formula; space group; case; method; remark; result; experiment
cubic Fe6HgO8 (iron mercury oxide); Fm-3m, no. 225; -; PBE+U; -; lattice parameter along the a axis 9.616 Å; -
Cu3Fe3SSe5; P3m1; +2% biaxial strain in the (0001) plane; rev-vdW-DF2; -; "lattice parameter along the a axis 3.902 Å; c-axis lattice parameter 17.82 Å; density ρ 5.547 g/cm^3; mean NN distance 2.349 Å; d_min(Se–first shell) 2.353 Å; maximum first-shell bond length around selenium 2.547 Å"; -
half-Heusler HfNiSi; -; -; DFT-PBEsol; -; "lattice parameter along the a axis 5.720 Å; density ρ 9.413 g/cm^3; mean NN distance 2.477 Å"; -
tetragonal SrFeO2 (strontium iron oxide); P4/mmm, no. 123; +2.4% equibiaxial strain in (001); DFT-PBEsol; -; "lattice parameter along the a axis 3.930 Å; c-axis lattice parameter 3.408 Å; density ρ 5.536 g/cm^3; mean NN distance 2.124 Å; d_min(O–first shell) 1.965 Å; maximum first-shell bond length around oxygen 1.965 Å"; unstrained SrFeO2 (P4/mmm): a = 3.991, c = 3.475 Å (diffraction)
tetragonal MgFeO2 (magnesium iron oxide); P4/mmm, no. 123; -; DFT-PBEsol; -; "lattice parameter along the a axis 3.739 Å; c-axis lattice parameter 2.843 Å; density ρ 4.686 g/cm^3; mean NN distance 1.989 Å"; -
PtGeSb2Te5; P3m1; -; rev-vdW-DF2; -; "lattice parameter along the a axis 4.161 Å; c-axis lattice parameter 16.91 Å; density ρ 7.528 g/cm^3; mean NN distance 2.908 Å; d_min(Pt–first shell) 2.771 Å; maximum first-shell bond length around platinum 2.775 Å"; -
rhombohedral Cr3MnSi4 (chromium manganese silicide); R3, no. 146; -; DFT (LDA); -; "lattice parameter along the a axis 6.375 Å; c-axis lattice parameter 7.758 Å; density ρ 5.898 g/cm^3; mean NN distance 2.265 Å; d_min(Cr–first shell) 2.278 Å; maximum first-shell bond length around chromium 2.776 Å"; -
triclinic lithium orthogermanate; P-1, no. 2; -; DFT-PBEsol; -; "lattice parameter along the a axis 5.135 Å; lattice parameter b 5.162 Å; c-axis lattice parameter 7.624 Å; density ρ 3.092 g/cm^3; mean NN distance 1.849 Å; d_min(Ge–first shell) 1.748 Å"; -
orthorhombic W2MoO9 (tungsten molybdenum oxide); Cmmm, no. 65; -1% equibiaxial strain in (010); DFT-PBE; -; "lattice parameter along the a axis 7.371 Å; lattice parameter b 12.91 Å; c-axis lattice parameter 3.785 Å; density ρ 5.603 g/cm^3; mean NN distance 1.900 Å; d_min(W–first shell) 1.892 Å"; -
Ti2NbVO8; C2/m; at 1.5 GPa; DFT-PBE; -; "lattice parameter along the a axis 9.350 Å; lattice parameter b 5.951 Å; c-axis lattice parameter 4.677 Å; density ρ 4.691 g/cm^3; mean NN distance 1.975 Å; d_min(V–first shell) 1.990 Å"; -
orthorhombic Ti-W compound TiW; Cmmm, no. 65; -; DFT-PBEsol; -; "lattice parameter along the a axis 3.138 Å; lattice parameter b 4.508 Å; c-axis lattice parameter 4.423 Å; density ρ 12.30 g/cm^3; mean NN distance 2.712 Å"; -
rhombohedral SnSiO4; R-3m, no. 166; external pressure of 4 GPa; DFT-r2SCAN; -; "lattice parameter along the a axis 5.680 Å; c-axis lattice parameter 27.79 Å; density ρ 2.705 g/cm^3; mean NN distance 1.665 Å; d_min(O–first shell) 1.591 Å; maximum first-shell bond length around oxygen 1.887 Å"; -
monoclinic NbW2MoSi8 (niobium tungsten molybdenum silicide); P2/m, no. 10; +0.75% equibiaxial strain in (010); DFT (LDA); -; "lattice parameter along the a axis 6.454 Å; lattice parameter b 3.182 Å; c-axis lattice parameter 8.571 Å; density ρ 7.954 g/cm^3; mean NN distance 2.611 Å; d_min(Mo–first shell) 2.609 Å"; -
monoclinic calcium metavanadate; C2/m, no. 12; under uniaxial strain of -0.5% in the [001] direction; DFT-PBEsol; doubtful; lattice parameter along the a axis 10.34 Å; CaV2O6 (C2/m): a = 10.063, b = 3.674, c = 7.04 Å (powder, synchrotron X-ray diffraction, on the paper's own axes)
TiW2NbSi4; Pmm2; +1% uniaxial strain along [010]; DFT-r2SCAN; -; "lattice parameter along the a axis 3.105 Å; lattice parameter b 8.025 Å; c-axis lattice parameter 4.802 Å; density ρ 8.616 g/cm^3; mean NN distance 2.600 Å; d_min(W–first shell) 2.570 Å"; -
orthorhombic InGaAsSb; Pmm2, no. 25; -; DFT-PBE; -; "lattice parameter along the a axis 4.355 Å; lattice parameter b 4.388 Å; c-axis lattice parameter 6.225 Å; density ρ 5.322 g/cm^3; mean NN distance 2.623 Å"; -
wurtzite cadmium telluride; -; external pressure of 1 GPa; DFT-PBEsol; -; "lattice parameter along the a axis 4.556 Å; c-axis lattice parameter 7.476 Å; density ρ 5.932 g/cm^3; mean NN distance 2.794 Å; d_min(Cd–first shell) 2.794 Å; maximum first-shell bond length around cadmium 2.797 Å"; "CdTe (hexagonal, P63mc) at ambient pressure: a = 4.57, c = 7.47 Å; CdTe (wurtzite, P63mc) at ambient pressure: density = 5.9 g/cm³ (300 K)"
monoclinic Ni-Al compound NiAl5; C2/m, no. 12; +4.5% equibiaxial strain in (001); DFT-r2SCAN; -; "lattice parameter along the a axis 4.915 Å; lattice parameter b 8.665 Å; c-axis lattice parameter 4.582 Å; density ρ 3.526 g/cm^3; mean NN distance 2.679 Å; d_min(Ni–first shell) 2.658 Å"; -
TiSiO4; P-3m1; at 2 GPa; DFT-r2SCAN; -; "lattice parameter along the a axis 5.387 Å; c-axis lattice parameter 9.473 Å; density ρ 1.952 g/cm^3; mean NN distance 1.678 Å; d_min(Ti–first shell) 1.762 Å; maximum first-shell bond length around titanium 1.813 Å"; -
trigonal InGa3Se2S2; P3m1, no. 156; -1.5% equibiaxial strain in (0001); PBE+D3(BJ); -; "lattice parameter along the a axis 3.699 Å; c-axis lattice parameter 16.04 Å; density ρ 4.772 g/cm^3; mean NN distance 2.448 Å; d_min(Ga–first shell) 2.380 Å; maximum first-shell bond length around gallium 2.613 Å"; -
orthorhombic PtCo3Si4 (platinum cobalt silicide); Amm2, no. 38; +0.5% equibiaxial strain in (010); DFT-PBEsol; -; "lattice parameter along the a axis 3.449 Å; lattice parameter b 5.618 Å; c-axis lattice parameter 9.738 Å; density ρ 8.524 g/cm^3; mean NN distance 2.341 Å; d_min(Co–first shell) 2.307 Å"; -
tetragonal SnGeTe2; P4/mmm, no. 123; -; DFT-PBEsol; -; "lattice parameter along the a axis 4.318 Å; c-axis lattice parameter 6.111 Å; density ρ 6.508 g/cm^3; mean NN distance 3.053 Å"; -
monoclinic RuCo2NiSi8 (ruthenium cobalt nickel silicide); Cm, no. 8; -; DFT-r2SCAN; -; "lattice parameter along the a axis 12.72 Å; lattice parameter b 3.780 Å; c-axis lattice parameter 6.659 Å; density ρ 5.279 g/cm^3; mean NN distance 2.308 Å; conventional unit cell angle β 99.20 degrees"; -
monoclinic La4CuAlO8 (lanthanum copper aluminum oxide); C2/m, no. 12; -; DFT-PBEsol; -; "lattice parameter along the a axis 12.49 Å; lattice parameter b 5.344 Å; c-axis lattice parameter 5.602 Å; density ρ 6.877 g/cm^3; mean NN distance 2.088 Å; conventional unit cell angle β 90.37 degrees"; -